When a Rh_Al center in cubic manganese aluminum [Pm-3m, #221] (1 in 16) is calculated with DFT (PBEsol) (remark: doubtful), the net μ_spin per cell is 30.59 μB. We ran vdW-DF-C09 on Mo substituting for Ta in TiTaIr2 [P4/mmm] (1 in 8) and found that its average DOS within approximately ±0.4 eV of the Fermi level is 0.669 states/eV per atom. When a Mo_Ti center in tetragonal titanium disulfide [I41/amd, #141] (1 in 8) is calculated with DFT (PBEsol) (remark: doubtful), the ΔE_sub is 2.29 eV. We ran OFR2 on AuAgIn [I4mm] and found that its average DOS within approximately ±0.4 eV of the Fermi level is 0.280 states/eV per atom. We ran hybrid DFT (HSE06) on tetragonal scandium nickel borocarbide(100) [I4/mmm, #139] (6.7 Å film) and found that its workfunction is 4.29 eV. When orthorhombic zinc telluride(100) [Pmmn, #59] (8.6 Å film) is calculated with hybrid DFT (HSE06), the EA is 3.28 eV. Experiment gives ZnTe (cubic, F-43m) an electron affinity of 3.53 eV (298 K). We ran r2SCAN+SOC on a Hf_Zr center (site 1 of 4) in orthorhombic Ti3Zr5N8 [Cmm2, #35] (1 in 10) and found that its average DOS within approximately ±0.4 eV of the Fermi level is 0.374 states/eV per atom. We ran BEEF-vdW on a Sb_Te center (next to 3 Pb and 3 Sn) in triclinic HgSn2Pb3Te6 [P-1, #2] (1 in 18) and found that its average DOS within approximately ±0.4 eV of the Fermi level is 0.329 states/eV per atom. When a neutral Sc vacancy in LaScPd6 [P4/mmm] (32-atom cell, from the pure elements) is calculated with DFT (r2SCAN), the formation enthalpy is 5.07 eV. When a neutral V_Hf center in trigonal HfTiCrN3 [P3m1, #156] (24-atom cell) is calculated with LAK (remark: not the ground state; doubtful), the net μ_spin per cell is 7.307 μB. When monoclinic TaCoBaO5(110) [C2/c, #15] (10.6 Å film) is calculated with vdW-DF-C09, the net spin moment is 0.50 μB/atom. When tetragonal PbGaMg4 [P4/mmm, #123] is calculated with MS-PBEl, the average DOS within approximately ±0.4 eV of the Fermi level is 0.339 states/eV per atom. We ran vdW-DF-C09 on hexagonal Zn2Sc(10-10) [P63/mmc, #194] (13.5 Å film) (remark: doubtful: it includes the strain energy of another functional's geometry) and found that its specific surface energy is 1.91 J/m^2. When tetragonal Sn3PdSr [I4mm, #107] is calculated with DFT (r2SCAN), the average DOS within approximately ±0.4 eV of the Fermi level is 0.312 states/eV per atom. When Mg substituting for V in α-V2O5 [Pmmn] (25% Mg) is calculated with DFT (r2SCAN) (remark: doubtful: the cells may differ in a second way, such as a distortion that only some of them made, so their differences needn't come from the stated change), the computed largest spacing between adjacent energy levels near the Fermi level is 0.751 eV and the computed energy gap between occupied and unoccupied states is 0.751 eV. Measurements on undoped V2O5 (orthorhombic Pmmn) find an optical gap of 2.11 eV (powder, 300 K, UV-vis diffuse reflectance). We ran SOGGA11 on a Zn_Ga center (site 5 of 5) in trigonal AlGa5N3As3 [P3m1, #156] (1 in 15) (remark: doubtful: the cell isn't fully relaxed) and found that its ΔE_sub is -0.09 eV. We ran DFT (PBEsol) on a (001) film of AgNiO2 (about 7 Å thick (on the ordered crystal's own axes), with Au for the outermost Ag) and found that its average DOS within approximately ±0.2 eV of the Fermi level is 0.314 states/eV per atom, its electron spin polarization in an energy window around E_F is 20.27 % and its maximum local spin moment is 0.707 μB. When the (110) surface of Au5Cu [P4/mmm] (6.1 Å film) is calculated with AM05 (remark: doubtful), the average DOS within approximately ±0.2 eV of the Fermi level is 0.340 states/eV per atom. We ran DFT (r2SCAN) on tetragonal Ir2BaAs2(100) [I4/mmm, #139] (6.1 Å film) and found that its average DOS within approximately ±0.2 eV of the Fermi level is 0.454 states/eV per atom. We ran DFT (PBEsol) on Ir2In5 [C2/c] and found that its atomic volume is 20.2 Å³/atom. We ran DFT (r2SCAN) on Al substituting for Mn in FrMnCl3 [P63/mmc] (1 in 6) and found that its net μ_spin per cell is 24 μB and its maximum local spin moment is 4.401 μB. We ran GW (G0W0 from r2SCAN) on tetragonal TiHf2O6 [P42/mnm, #136] and found that its computed energy gap is 4.52 eV. When L12 Pd3Mn(111) [Pm-3m, #221] (6.7 Å film) is calculated with hybrid DFT (HSE06) (remark: doubtful: it includes the strain energy of another functional's geometry), the specific surface energy is 1.33 J/m^2. We ran hybrid DFT (HSE06) on orthorhombic TiHf2GeO8 [Pmmm, #47] and found that its computed largest spacing between adjacent energy levels near the Fermi level is 3.530 eV and its computed energy gap between occupied and unoccupied states is 3.530 eV. When hexagonal Pd2ZrSb [P63/mmc, #194] is calculated with DFT (PBEsol), the average DOS within approximately ±0.4 eV of the Fermi level is 0.552 states/eV per atom. When a Ga_B center in tetragonal Rh2ThB2C [I4/mmm, #139] (1 in 10) is calculated with SevenNet-l3i5 (machine-learned potential), the ΔE_sub is 1.65 eV. We ran DFT (LDA) on monoclinic Ag3Au2Mg2(100) [C2/m, #12] (13.2 Å film) (remark: doubtful: it includes the strain energy of another functional's geometry) and found that its specific surface energy is 1.53 J/m^2. When a Br_Se center (site 1 of 4) in trigonal GeBi4Se7 [P-3m1, #164] (1 in 21) is calculated with r2SCAN+rVV10, the cell length a is 4.142 Å, the unit-cell parameter c is 22.81 Å, the average distance from the impurity site to the 6 nearest atoms is 3.224 Å and the ΔV/V (per-atom volumes) is 1.152 %. When tetragonal Cu4Mg2Ca [I4/mmm, #139] is calculated with DFT (r2SCAN), the cell length a is 6.600 Å, the unit-cell parameter c is 5.407 Å, the density is 4.835 g/cm³, the mean nearest-neighbour distance is 2.580 Å and the minimum distance between any two atoms is 2.426 Å. We ran rMS-RPBEl on a (0001) film of Al (about 14 Å thick, with Ti for the outermost Al) and found that its net spin moment is 0.41 μB/atom. We ran DFT (PBEsol) on Cu3Au-type Pt3Cr and found that its average DOS within approximately ±0.4 eV of the Fermi level is 1.093 states/eV per atom, its electron spin polarization in an energy window around E_F is 57.35 %, its maximum local spin moment is 2.651 μB, its MCA energy (positive for easy-axis anisotropy) is 0.000 meV per atom, its magnetocrystalline anisotropy energy density (positive for an easy axis) is 0.000 MJ/m³ and its orbital magnetic moment μ_L of the most magnetic species is 0.138 μB. When Pt3Cr (Pm-3m) is measured, the ordered moment is 2.88 μB (for Cr, polarized neutron diffraction). We ran DFT (r2SCAN) on HfZrTaWSi2 [Pmn21] and found that its atomic volume is 17.1 Å³/atom.